## Mo2S3 (dimolybdenum trisulfide) (space group P2_1/m)
MS2 results
volume: 16.5 A^3/atom
expt.: volume 16.48 Å³/atom (diffraction)

## BaZnP2O7 (barium zinc pyrophosphate) (space group P-1)
RPBE results
volume: 15.2 A^3/atom
expt.: volume 13.01 Å³/atom (diffraction)

## L21 Co2VGa
r2SCAN+D4 results
volume: 11.6 A^3/atom
expt.: volume 12.08 Å³/atom (diffraction)

## HgSb4S8 (space group C2/c)
OFR2 results
volume: 23.9 A^3/atom
expt.: volume 24.06 Å³/atom (diffraction)

## RbSn2Br5 (space group I4/mcm)
DFT-PBEsol results
volume: 31.4 A^3/atom

## Cs2SnP2Se6 (space group P21/c)
r2SCANh results
volume: 34.6 A^3/atom
expt.: volume 32.97 Å³/atom (293 K, diffraction)

## euclase (BeAlSiO4(OH))
DFT (r2SCAN) results
volume: 8.7 A^3/atom
expt.: volume 8.67 Å³/atom (diffraction)

## EuCdGeS4 (space group Ama2)
DFT-PBEsol results
volume: 22.8 A^3/atom

## Li2ZnSnSe4 (space group Pc)
MS2 results
volume: 24.7 A^3/atom
expt.: volume 24.45 Å³/atom (296 K, diffraction)

## 1:2 ordered perovskite barium magnesium tantalate
r2SCAN+D3 results
volume: 13.6 A^3/atom
expt.: volume 13.65 Å³/atom (diffraction)

## Mn2Al3Si3O11(OH)3 (space group P2_1/m)
vdW-DF2 results
volume: 9.7 A^3/atom
expt.: volume 9.33 Å³/atom (diffraction)

## TiBe12 (titanium beryllide) (space group I4/mmm)
HSE06+D3 results
volume: 8.0 A^3/atom